DFT results

We ran vdW-DF-cx on SrLaAsS (R3m) and found that its lowest q = 0 optical phonon frequency ν_opt (minus sign if imaginary) is 103.1 cm⁻¹.

When Be2BaPAs (I4mm) is calculated with PBEsol (remark: without LO-TO splitting), the top zone-centre optical mode is 535 cm⁻¹.

When Sn3Bi2Sb6 (R3m) is calculated with HSE06, the volume per atom is 31 Å³ per atom.

When GaIn2Sc3N6 (P-3m1) is calculated with PBEsol, the bulk modulus K is 203 GPa.

We ran PBEsol on rock-salt NbC (Fm-3m) (+2.25% uniaxial strain along [111]) and found that its lowest q = 0 optical phonon frequency ν_opt (minus sign if imaginary) is 527.8 cm⁻¹.

When Ti3CrN4 (Pm-3m) is calculated with r2SCAN, the electronic density of states near the Fermi level (within about 0.4 eV) is 0.389 states/eV per atom, the spin polarization near the Fermi level is -3.27 % and the maximum zone-centre phonon frequency ω_max of the modelled cell is 573.8 cm⁻¹.

When Ti5ZrC6 (P-3m1) is calculated with r2SCAN, the a-axis lattice constant is 3.112 angstrom, the c-axis length is 15.21 angstrom, the mass density is 5.241 g/cc and the mean NN distance is 2.190 angstrom.

We ran r2SCAN on TlMgKF4 (I4mm) and found that its static k value is 12.

Measurements on NaBr (Fm-3m) find a volume of 26.64 Å³/atom (diffraction). When rock-salt NaBr is calculated with PBEsol, the volume per atom is 26 Å³ per atom.

When ZnMgC4N4S4 (I-4) is calculated with PBEsol (remark: doubtful), the electron band mass is 4.80 m0.

We ran r2SCAN on MgZn5S6 (C2/m) and found that its mass density is 4.553 g/cc, its mean NN distance is 2.484 angstrom, its a-axis lattice constant is 6.252 angstrom, its lattice parameter b is 10.78 angstrom, its c-axis length is 6.239 angstrom and its interaxial angle β in the conventional cell is 109.5 deg.

When Ga2Pt2YSr (P-3m1) is calculated with AM05, the heat of formation is -0.9 eV/atom.

When BaSr2TiSn2O9 (P3m1) is calculated with PBEsol, the θD from the mean sound velocity is 551.5 K.

We ran MACE-MPA-0 (machine-learned potential) on HfRh2Zn (Fm-3m) and found that its volume per atom is 15 Å³ per atom.

We ran HSE06 on BaZn2SiSn (I4mm) and found that its volume per atom is 23 Å³ per atom.

We ran HSE06 on BiLi2Rb (Pmmn) (lattice fixed to that of CsLi2Bi) and found that its mean NN distance is 3.090 angstrom and its average of the 12 shortest interatomic distances from the Rb site is 4.031 angstrom.